Compound & Symmetry & Theory & Remark & Highest-frequency Γ mode without LO–TO splitting [cm⁻¹] & observed \\
\hline
Cl2 Hg1 O2 Pb2 & C2/m & HSEsol & without LO-TO splitting & 570 & - \\
Ge1 O5 Sr1 Zr1 & C2/c & DFT-r2SCAN & without LO-TO splitting & 852 & - \\
Al2 Mo1 O6 & P4$_{2}$/mnm & DFT-HSE06 & without LO-TO splitting & 897 & - \\
Ga1 N1 & - & r2SCAN+rVV10 & without LO-TO splitting & 701 & highest zone-centre phonon = 692 cm⁻¹ (300 K, inelastic x-ray scattering) \\
Ga2 O7 Sb2 Sr1 & R32 & DFT-HSE06 & without LO-TO splitting & 893 & - \\
chalcopyrite AgAlS2 & I-42d & r2SCANh & without LO-TO splitting & 445 & - \\
F5 K1 Zr1 & P2$_{1}$/c & PBE0 & without LO-TO splitting & 588 & - \\
Cl2 Tl1 & I4$_{1}$/a & HSEsol & without LO-TO splitting & 294 & - \\
chalcopyrite CdSiAs$_{2}$ & I$\bar{4}$2d & HSEsol & without LO-TO splitting & 403 & - \\
K2Ga4O7 & P-31m & PBE0 & without LO-TO splitting & 811 & - \\
Ca1 Hf15 O31 & P1 & DFT-r2SCAN & without LO-TO splitting & 790 & - \\
tetragonal BaO$_{2}$ & I4/mmm & r2SCAN0 & without LO-TO splitting & 979 & highest zone-centre phonon = 843 cm⁻¹ (powder, Raman) \\
Ge(SeO3)2 & P21/c & r2SCANh & without LO-TO splitting & 886 & - \\
Li1 N1 Sr1 & P4$_{2}$/mmc & B3LYP & without LO-TO splitting & 583 & - \\
Ga4SnS8 & R3m & HSEsol & without LO-TO splitting & 378 & - \\
Ag2 Mo3 O12 Zn2 & P1 & DFT-HSE06 & without LO-TO splitting & 972 & - \\
monoclinic BiScO$_{3}$ & - & r2SCANh & without LO-TO splitting & 672 & - \\
Ca2GeO4 & Pnma & r2SCAN0 & without LO-TO splitting & 787 & - \\
O6 Sr3 V1 & Cmc2$_{1}$ & DFT-r2SCAN & without LO-TO splitting & 849 & - \\
CuInGeSe4 & I-4 & r2SCAN+rVV10 & without LO-TO splitting & 272 & - \\
Ag1 Te2 Y1 & P$\bar{4}$2$_{1}$m & r2SCANh & without LO-TO splitting & 159 & - \\
Li2 Ni1 O4 Si1 & Pmn2$_{1}$ & r2SCAN+U & without LO-TO splitting & 936 & - \\
Ba2 O1 Te1 & P4/nmm & HSEsol & without LO-TO splitting & 388 & - \\
Sc2Ti2O7 & C2/m & DFT-r2SCAN & without LO-TO splitting & 889 & - \\
thortveitite-type Ca$_{2}$As$_{2}$O$_{7}$ & - & DFT-HSE06 & without LO-TO splitting & 958 & - \\
Cs2 Hg1 Si1 Te4 & I$\bar{4}$2m & r2SCANh & without LO-TO splitting & 350 & - \\
orthorhombic perovskite ScAlO$_{3}$ & - & PBE0 & without LO-TO splitting & 733 & - \\
breyite (CaSiO$_{3}$) & P$\bar{1}$ & DFT-r2SCAN & without LO-TO splitting & 1055 & - \\
Mn1 O6 Ti2 Zn1 & R3 & r2SCAN+U & without LO-TO splitting & 776 & - \\
Na2H4TeO6 & C2/c & r2SCAN+rVV10 & without LO-TO splitting & 3337 & - \\
Ca1 O4 Te1 & Pbcn & r2SCANh & without LO-TO splitting & 817 & - \\
SrW2O6 & C2/m & DFT-HSE06 & without LO-TO splitting & 796 & - \\